DFT results

With r2SCAN+rVV10, we obtain for Zn₂Ni₃CoSc₆ (I4mm) ((001) plane strained biaxially by +1.6%) a volume per atom of 17 Å³ per atom. Calculations on m-NbLaO₄ ((010) plane strained biaxially by +2%) with PET-OMAD-S (machine-learned potential) yield a volume per atom of 14 Å³ per atom. When unstrained NbLaO4 (C2/c) is measured, the volume is 13.85 Å³/atom (diffraction). Calculations on Mg₂SSe (R3̄m) with DFT-PBEsol yield a volume per atom of 19 Å³ per atom. With DFT-PBEsol, we obtain for Sr₄SbTe₂Cl (I4/mmm) ((100) plane strained biaxially by +1.2%) a volume per atom of 36 Å³ per atom.